ilmenite SnZnO3 by PBEsol -> static εr 14.5
ZnCdS2 in P-4m2 by PBEsol -> static εr 9.6
GeSiO4 in Cmmm, under biaxial strain of +3% in the (001) plane by r2SCAN -> static εr 15.7
K2AlBZrO6 in R3m by PBE -> static εr 12.2
Ga3Al2P5 in I-4m2, on the lattice of Ga3Al2As5 by PBE (remark: doubtful) -> static εr 14.1
TiGeO4 in Cmmm by PBE (remark: doubtful) -> static εr 151.7
GaSc4N5 in R-3m by PBEsol (remark: doubtful) -> static εr 50.3
BaHF in F-43m by LDA -> static εr 8.8
CuScS2 in P3m1 by PBE -> static εr 20.9
Al2PAs in P3m1, under biaxial strain of -3% in the (11-20) plane by PBEsol -> static εr 11.1
alpha-CaF2 by LDA -> static εr 7.2 [measured: static permittivity 6.8 (fluorite)]
Ga2Al2P3As in Amm2, +1.2% uniaxial strain along [010] by PBE -> static εr 12.2
HfTiMg2O6 in R3 by PBEsol -> static εr 16.5
LiF in Fm-3m by PBE+D3 -> static εr 9.1 [measured: static permittivity 9.27 (298 K, static field)]
NaKH2S2 in Pm, under biaxial strain of -1.5% in the (001) plane, other dimensions fixed by PBE -> static εr 12.3
CuAu-ordered GaAlAs2 in P-4m2, +2% biaxial strain in the (001) plane by PBE (remark: doubtful) -> static εr 15.2
wurtzite-derived MgGeN2, under biaxial strain of -2.25% in the (001) plane by PBE -> static εr 8.9
MgCd2Se3 in Imm2 by PBEsol (remark: doubtful) -> static εr 9.5
wurtzite SiC, at a pressure of 10 GPa by PBEsol -> static εr 10.4 [measured: SiC (phase not stated) at ambient pressure: static permittivity 9.7 (substrate material)]
In3AlGa2P6 in P31m by PBEsol (remark: doubtful) -> static εr 12.6
Zn2SSe in P-4m2 by PBE -> static εr 10.1
GaAlP2 in P3m1 by PBEsol -> static εr 11.6
AlScN2 in R-3m by PBE -> static εr 33.8
AlSb in F-43m by PBE (remark: doubtful) -> static εr 13.4 [measured: static permittivity 11 (300 K)]
natroxalate (NaCO2) by PBEsol -> static εr 5.7
cubic AlCs3F6 in Fm-3m, uniaxial ε_[110] = +1%, ε⊥ = 0 by PBEsol -> static εr 13.2
rock-salt AgCl in Fm-3m, uniaxial strain ∥ [001]: +1.5% by r²SCAN+D4 -> static εr 10.7 [measured: unstrained AgCl (Fm-3m): static permittivity 11.2 (298 K)]
delafossite CuYO2 in R-3m, uniaxial ε_[0001] = +1%, ε⊥ = 0 by PBEsol -> static εr 11.1
rutile GeO2 in P42/mnm, at 12 GPa by LDA -> static εr 11.8 [measured: GeO2 (P42/mnm) at ambient pressure: static permittivity 14.5 (single crystal, in the basal plane, infrared reflectance)]
C in Cmcm by r2SCAN -> static εr 5.5 [measured: C (diamond, Fd-3m): static permittivity 5.5 (298 K)]
ZnCd3S4 in P-43m, under biaxial strain of +1% in the (001) plane, other dimensions fixed by PBEsol (remark: doubtful) -> static εr 10.0
BC2N in P2221 by PBE -> static εr 6.7